Computed values

formula; space group; system; lab value; functional; remark; result
Al3 Cu2 Ti1; No. 6; -; -; HSE; -; average DOS within approximately ±0.2 eV of the Fermi level 0.292 states/eV per atom
Cd1 Mg2 Se4 Zn1; No. 8; -; -; MACE-MPA-0 (machine-learned potential); -; "modulus of rigidity (Hill average) 17.45 GPa; E_VRH 46.43 GPa; ν_VRH 0.331; aggregate compressional wave velocity VP 4.071 km/s; transverse sound velocity vt of the polycrystalline aggregate 2.047 km/s; Debye temperature from elastic constants 227.7 K"
Nb1 Sb1 Zr1; No. 139; -; -; DFT-LDA; -; average DOS within approximately ±0.2 eV of the Fermi level 0.582 states/eV per atom
F1 Ge1 Sr1; No. 166; -; -; mBJ; -; directionally averaged hole effective mass (harmonic mean) 1.997 mₑ
Ca1 Pt3 Sr1 Zn1; No. 160; under 10 GPa; -; WC; -; average DOS within approximately ±0.2 eV of the Fermi level 0.259 states/eV per atom
Ca2 Ge1 O10 Si3; No. 2; -; -; r²SCAN; -; average distance between Si and its 4 nearest neighbours 1.682 Å
Ru1 Ta5; No. 65; -; -; GGA-PBEsol; -; "average DOS within approximately ±0.2 eV of the Fermi level 0.778 states/eV per atom; modulus of rigidity (Hill average) 76.26 GPa; E_VRH 206.0 GPa; intraband plasma frequency ωp (isotropic average) 6.223 eV; direction-averaged ρλ 8.011 10⁻¹⁶ Ω m²; ν_VRH 0.351"
Cu1 La2 Pt1 Zn4; No. 38; -; -; PET-MAD-S 1.6 (machine-learned potential); -; bulk modulus 76 GPa
TaTi3CN3; P4mm; -; -; r²SCAN; -; volume 10.0 Å^3/atom
B20 RuSi; -; biaxial ε∥ = -2%, (111) plane; -; r²SCAN; -; softest optical mode frequency at q = 0 (negative if unstable) 168.5 1/cm
CsRbLi4P2; Pmm2; -; -; GGA-PBEsol; -; calculated energy gap 0.85 eV
SrAl2Te4; I422; -2.25% biaxial strain in the (001) plane; -; WC; -; volume 31.2 Å^3/atom
Li2Ba2ZrSe5; C2/m; -; -; GGA-PBEsol; -; bulk modulus 38 GPa
Al1 Ga1 N4 Sc2; No. 123; -; -; r²SCAN; -; ΔHf -1.38 eV atom⁻¹
2H delafossite AgAlO2; -; biaxial ε∥ = -0.75%, (11-20) plane; unstrained AgAlO2 (Pna21): band gap = 2.83 eV; HSE; -; calculated energy gap 2.96 eV
Cd1 La1 Si2; No. 164; -; -; r²SCAN; without LO-TO splitting; maximum zone-center phonon frequency (no LO-TO splitting) 284 1/cm
RuIr3; Pmmm; -; -; PBEsol+DMFT; -; "maximum PM-phase persistent d-shell moment 0.125 μ_B; largest unscreened (instantaneous) d-shell local moment 1.569 μ_B; quasi-particle mass in units of the bare band mass 1.062"
Cs2Al2Sb2S; C2/m; -; -; PET-OMAD-S (machine-learned potential); -; softest optical mode frequency at q = 0 (negative if unstable) 38.36 1/cm
Cd1 Hg1 S2; No. 156; biaxial ε∥ = +1.2%, (0001) plane; -; GGA-PBEsol; -; "length of lattice vector a 4.200 Å; length of lattice vector c 6.675 Å; calculated density 6.142 g/cm³; mean distance to the closest neighbouring atom 2.546 Å; minimum first-shell coordination distance d_min of S 2.541 Å; maximum first-shell bond length around sulfur 2.564 Å"
Fe4 Ga4 Ge1 Si1; No. 12; -; -; optB86b-vdW; "not the ground state; doubtful: it includes the strain energy of another functional's geometry"; energy relative to the composition-weighted average of Fe2Ga2Ge and Fe2Ga2Si in their P-3m1 forms 12.94 meV/atom
MgLa2GeO6; R-3; +1% uniaxial strain along [11-20]; -; PBEsol+D3(BJ); -; uniaxial stress (tension positive) 2.095 GPa
Ag1 Au3; No. 65; -; -; r²SCAN; -; "electron-phonon coupling constant λ 0.205; electronic MFP λe (T = 300 K) 30.38 nm"
Nb11 Os1; No. 71; -; -; GFN1-xTB (tight binding); -; volume 18.3 Å^3/atom
RbKZn2P2; P-3m1; -; -; GGA-PBEsol; -; "C13 10.69 GPa; C33 53.29 GPa; C44 17.47 GPa; ν_VRH 0.215; aggregate compressional wave velocity VP 4.675 km/s; transverse sound velocity vt of the polycrystalline aggregate 2.816 km/s"
LaFeSi3; Fmm2; -; -; GGA-PBEsol; -; volume 16.6 Å^3/atom
AlBAs2; P-4m2; +1% biaxial strain in the (001) plane; -; r²SCAN; -; out-of-plane strain ε⊥ for the (001) orientation -0.625 %
C4 Si1 Ta1 Ti2; No. 156; -; -; GGA-PBEsol; -; softest optical mode frequency at q = 0 (negative if unstable) 93.63 1/cm
Al1 Mn1 Nb1; No. 194; -; -; HSE; -; magnetic moment 0.90 μB/atom
Mg1 Se2 Sr1; No. 166; -; -; r²SCAN; -; "length of lattice vector a 4.151 Å; length of lattice vector c 20.38 Å; calculated density 4.419 g/cm³; mean distance to the closest neighbouring atom 2.878 Å; minimum first-shell coordination distance d_min of Se 2.813 Å; maximum first-shell bond length around selenium 3.074 Å"
BiGaF6; R-3; -; -; HSE; -; calculated direct band gap 6.673 eV
Ni2 Pt1; No. 164; -; -; r²SCAN+rVV10; -; magnetic moment 0.63 μB/atom
Be3 Te4 Zn1; No. 215; -; -; HSE; -; volume 23.9 Å^3/atom